First-principles data

Task: estimate the r2SCAN+rVV10 result for cubic PtPdCr₆N₂ [Fm3̄m, no. 225] (under +6.75% shear between [001] and [110]).
Answer: density of states within about 0.2 eV of the Fermi level 0.723 states/eV per atom, spin polarisation near the Fermi level 32.84 % and largest spin moment on one atom 1.564 μB

Task: estimate the DFT-r2SCAN result for orthorhombic Al₂InBSb₄ [Amm2, no. 38].
Answer: density of states within about 0.2 eV of the Fermi level 0.035 states/eV per atom

Task: estimate the DFT (LDA) result for NbV2Al3 [C2/m].
Answer: density of states within about 0.2 eV of the Fermi level 0.581 states/eV per atom

Q: What does MS2 give for cubic In₂Ni [Fm3̄m, no. 225] (same cell size and shape as AuIn₂)?
A: The density of states within about 0.2 eV of the Fermi level is 0.534 states/eV per atom, the mean Fermi velocity is 8.525 10⁵ m/s and the largest spin moment on one atom is 0.000 μB.

Task: estimate the r2SCAN+rVV10 result for MgTaCo2 [P4/mmm] (+1.6% biaxial strain in the (001) plane).
Answer: density of states within about 0.2 eV of the Fermi level 0.487 states/eV per atom, mean Fermi velocity 3.858 10⁵ m/s, spin polarisation near the Fermi level 34.11 %, largest spin moment on one atom 1.023 μB, energy relative to the unstrained cell 7.276 meV/atom and mean in-plane stress, positive in tension 5.091 GPa

Q: What does HISS give for tetragonal NbGe₂ [I4/mmm, no. 139]?
A: The density of states within about 0.2 eV of the Fermi level is 0.234 states/eV per atom and the mean Fermi velocity is 9.072 10⁵ m/s.

Task: estimate the DFT-HSE06 result for orthorhombic PbCa₂Sb₂ [Immm, no. 71].
Answer: density of states within about 0.2 eV of the Fermi level 0.276 states/eV per atom

Task: estimate the optB88-vdW result for MoRh [P2/m].
Answer: density of states within about 0.2 eV of the Fermi level 0.754 states/eV per atom

Q: What does BEEF-vdW give for tetragonal Sn₂Co₂Sr [I4/mmm, no. 139]?
A: The density of states within about 0.2 eV of the Fermi level is 0.846 states/eV per atom.

Q: What does rev-vdW-DF2 give for orthorhombic NiVSi [Imma, no. 74]?
A: The density of states within about 0.2 eV of the Fermi level is 0.824 states/eV per atom.

Task: estimate the AM05 result for LuScGe2 [Amm2].
Answer: density of states within about 0.2 eV of the Fermi level 0.466 states/eV per atom and mean Fermi velocity 4.919 10⁵ m/s

Q: What does AM05 give for orthorhombic W₅Ta [Cmmm, no. 65] (-3.6% uniaxial deformation along [001], cell otherwise fixed)?
A: The density of states within about 0.2 eV of the Fermi level is 0.361 states/eV per atom.

Q: What does r2SCAN+SOC give for tetragonal IrZr₂ [I4/mcm, no. 140]?
A: The density of states within about 0.2 eV of the Fermi level is 1.016 states/eV per atom.

Q: What does r2SCAN+SOC give for orthorhombic InAu₂Ba₂ [Immm, no. 71]?
A: The density of states within about 0.2 eV of the Fermi level is 0.660 states/eV per atom.

Task: estimate the DFT-PBEsol result for tetragonal PdMnTiHf [P4mm, no. 99].
Answer: density of states within about 0.2 eV of the Fermi level 0.674 states/eV per atom and mean Fermi velocity 3.993 10⁵ m/s

Task: estimate the DFT-PBEsol result for Ti3Cu4 [I4/mmm] (+2% biaxial strain in the (001) plane).
Answer: density of states within about 0.2 eV of the Fermi level 0.543 states/eV per atom, spin polarisation near the Fermi level 4.52 %, largest spin moment on one atom 0.228 μB, energy relative to the unstrained cell 7.358 meV/atom and mean in-plane stress, positive in tension 4.391 GPa
Measurements on unstrained Ti3Cu4 (I4/mmm) find an ordered moment of 0.17 μB (single crystal, for Ti, 5 K, single-crystal neutron diffraction).